Calculated properties

We ran LDA on Fe6CSi2 (space group P-62m, No. 189) (spins ferromagnetic) and found that its density of states within about 0.2 eV of the Fermi level is 0.876 states/eV per atom, its spin polarisation near the Fermi level is -56.43 % and its largest spin moment on one atom is 2.027 μB. We ran optPBE-vdW on MoCo3NiSi7 (space group Pmm2, No. 25) and found that its density of states within about 0.4 eV of the Fermi level is 0.324 states/eV per atom. We ran r2SCAN on Y3ZrRh4 (space group P4/mmm) (+2% biaxial strain in the (001) plane) and found that its lattice constant a is 3.417 Å, its lattice constant c is 13.55 Å, its density is 8.079 g/cm³, its mean distance to the nearest neighbour is 2.911 Å, its shortest distance from Y to its first shell of neighbours is 2.947 Å and its longest distance from Y to its first shell of neighbours is 3.424 Å. We ran r2SCAN on Sn3GeSe8 (space group P-3m1) (remark: doubtful: it includes the strain energy of another functional's geometry) and found that its energy of formation is -0.35 eV/atom. When Na2InAlS4 (space group I-4) is calculated with HSE06, the energy of formation is -1.16 eV/atom. We ran PET-MAD-S 1.6+D3(BJ) (machine-learned potential) on C16H22Br6F2As2Sn (space group P-1) and found that its shear modulus (Hill average) is 4.23 GPa, its Young's modulus (Hill average) is 11.04 GPa and its Poisson's ratio (Hill average) is 0.306. When ZrWTi2Si4 (space group Pmmm, No. 47) is calculated with PET-OMat-S (machine-learned potential), the lowest optical phonon at the zone centre (negative if imaginary) is -100.9 cm⁻¹. When AgAlO2 (space group P63/mmc) (+3.6% shear strain between [11-20] and [1-100]) is calculated with rMGGAC (remark: doubtful), the hole mass (harmonic mean over directions) is 2.294 m_e. When SrNiSeO6 (space group P312, No. 149) (on the lattice of SrNiTeO6) is calculated with evGW0@r²SCAN, the theoretical band gap is 2.98 eV. We ran optB88-vdW on ordered Mg2SnS0.5Te2.5 (space group P3m1, No. 156) (remark: doubtful: it includes the strain energy of another functional's geometry) and found that its energy of formation is -0.75 eV/atom. We ran SevenNet-0 (machine-learned potential) on CuAl2-type In2Cu and found that its volume is 20.4 Å³/atom. When NaSnTe2 (space group I4/mcm, No. 140) is calculated with HSE06, the theoretical band gap is 0.00 eV. We ran PBEsol on LiCdBN2 (space group I-4m2, No. 119) and found that its lowest optical phonon at the zone centre (negative if imaginary) is 155.2 cm⁻¹, its mean electronic relative permittivity is 3.844, its long-wavelength refractive index (mean over directions) is 1.961 and its birefringence (extraordinary less ordinary index) is 0.214. We ran MACE-MPA-0 (machine-learned potential) on Li2BaGeSTeSe2 (space group Cm) and found that its volume is 27.2 Å³/atom. We ran rVV10 on C7H5NO5 (space group P-1, No. 2) (+1.6% biaxial strain in the (100) plane, other dimensions held) (remark: doubtful) and found that its mean electron mass is 3.68 m_e. When HfTiCSi (space group R3m, No. 160) is calculated with SevenNet-l3i5 (machine-learned potential) (remark: without LO-TO splitting), the top optical phonon is 569 cm-1. When Bi2O2Se (I4/mmm) is measured, the electron mass is 0.14 m_e (body-centred tetragonal, single crystal, in the basal plane, 10 K, ARPES). We ran r2SCAN on bismuth oxyselenide (space group I4/mmm, No. 139) and found that its mean electron mass is 0.19 m_e. When Ta3HfO8 (space group Pmmm, No. 47) is calculated with HSE06 (remark: doubtful: the cells may differ in a second way, such as a distortion that only some of them made, so their differences needn't come from the stated change), the density of states within about 0.4 eV of the Fermi level is 0.623 states/eV per atom. We ran LDA (VWN) on Mn2PtPdNi2 (space group P4/mmm) (at 4 GPa) and found that its density of states within about 0.2 eV of the Fermi level is 1.260 states/eV per atom, its spin polarisation near the Fermi level is -3.79 % and its largest spin moment on one atom is 3.322 μB. We ran HSE03 on a two-dimensional (2D) nanosheet of ordered PtS0.5Se1.5 and found that its theoretical band gap is 1.88 eV. We ran MACE-MPA-0 (machine-learned potential) on Sc2MnAgC (space group P4/mmm, No. 123) and found that its shear modulus (Hill average) is 47.18 GPa, its Young's modulus (Hill average) is 116.9 GPa, its Poisson's ratio (Hill average) is 0.238, its longitudinal speed of sound in a polycrystal is 4.970 km/s, its transverse speed of sound in a polycrystal is 2.913 km/s and its elastic Debye temperature is 383.1 K. When iron(II) oxide (space group P6_3/mmc, No. 194) (spins parallel) is calculated with PBEsol, the net moment is 2.00 μB/atom. We ran HISS on potassium hexafluorophosphate (space group R-3, No. 148) (+1.8% shear strain between [0001] and [11-20]) (remark: doubtful: the cell may not be fully relaxed) and found that its theoretical smallest direct gap is 11.42 eV and its hole mass (harmonic mean over directions) is 5.865 m_e. When CuTa4W5 (space group P4/mmm) is calculated with EAM (force field), the bulk modulus is 238 GPa.